Q: What does PW91 give for GeS in R3m?
A: The V/N is 20.8 A^3/atom.
In the lab, GeS (Pnma) shows a volume of 20.48 Å³/atom (diffraction).